Simulation summary

When MgTiAuAg [F-43m] is calculated with DFT-PBEsol, the B0 is 118 GPa.
We ran DFT-PBEsol on CoSnCl5F [P1] and found that its B0 is 32 GPa.
When MgTaVO2F8 [Cm] is calculated with PET-OMat-S+D3(BJ) (machine-learned potential), the B0 is 27 GPa.
We ran PET-OMAD-S (machine-learned potential) on cotunnite-type PbBr2 [Pnma] (P = 4 GPa) and found that its B0 is 48 GPa.
We ran SevenNet-0 (machine-learned potential) on L12 FeCu3 [Pm-3m] (remark: not the ground state) and found that its B0 is 135 GPa.
We ran DFT-PBEsol on Li3YAs2 [P-3m1] and found that its B0 is 58 GPa.
We ran PET-MAD-S 1.6 (machine-learned potential) on Ti2VPd [P42/mmc] and found that its B0 is 145 GPa.
When ZrNbCu2Si4 [P4mm] is calculated with PET-OMAD-S (machine-learned potential), the B0 is 142 GPa.
We ran MACE-MPA-0 (machine-learned potential) on TaRu2Pt [I-4m2] and found that its B0 is 280 GPa.
When Ac4N2S3 [C2/m] is calculated with DFT-PBEsol, the B0 is 56 GPa.
We ran MACE-MPA-0 (machine-learned potential) on BaRhZn2 [R-3m] and found that its B0 is 48 GPa.
We ran PET-OMat-S (machine-learned potential) on CsSnTeS2 [P1] and found that its B0 is 12 GPa.
When Ga4P2AsSb [P3m1] is calculated with PET-OMat-S (machine-learned potential), the B0 is 60 GPa.
We ran SevenNet-l3i5 (machine-learned potential) on BaCaHg2Al2 [P-3m1] and found that its B0 is 38 GPa.
We ran PET-OMAD-S (machine-learned potential) on InGa3P2Bi2 [P-4m2] and found that its B0 is 53 GPa.
When FeSi-type CrSi is calculated with PET-OMAD-S (machine-learned potential), the B0 is 206 GPa.
We ran DFT-PBEsol on ScPt2Ga [I-4m2] and found that its B0 is 175 GPa.
We ran DFT-PBEsol on In5AlN3P3 [P3m1] and found that its B0 is 92 GPa.
When PtNiSi4 [R-3m] is calculated with PET-OMAD-S (machine-learned potential), the B0 is 148 GPa.
We ran DFT-PBEsol on BaNiCu2 [R3m] and found that its B0 is 65 GPa.
We ran DFT-PBEsol on D022 TiAl3 [I4/mmm] and found that its B0 is 112 GPa. As measured, TiAl3 (I4/mmm) has a bulk modulus of 97 GPa (ultrasonic pulse echo).
When Ga4Al2As5Sb [P3m1] is calculated with hybrid DFT (HSE06), the B0 is 68 GPa.
When LaIrIn3 [I4mm] is calculated with hybrid DFT (HSE06), the B0 is 78 GPa.
When ZnCdTi4O10 [Amm2] is calculated with DFT-PBEsol, the B0 is 93 GPa.
When Sn4Se2STe [Cmmm] is calculated with DFT (LDA), the B0 is 58 GPa.
When Zr3Au6Fe2Co [C2/m] is calculated with PET-OMat-S (machine-learned potential), the B0 is 115 GPa.
When ZnCd2Te3 [Cmc21] is calculated with PET-MAD-S 1.6+D3(BJ) (machine-learned potential), the B0 is 43 GPa.
We ran DFT-PBEsol on SrSi4O9 [P-6c2] and found that its B0 is 138 GPa.
When MnAu2Ga [Fm-3m] is calculated with HISS, the B0 is 110 GPa.
We ran DFT (LDA) on Zn5S4Te [I-4m2] and found that its B0 is 78 GPa.
When Y2TiNbGe2 [P-4m2] is calculated with DFT-PBEsol, the B0 is 101 GPa.
We ran DFT-PBEsol on Au2Pd3In [P-6m2] and found that its B0 is 146 GPa.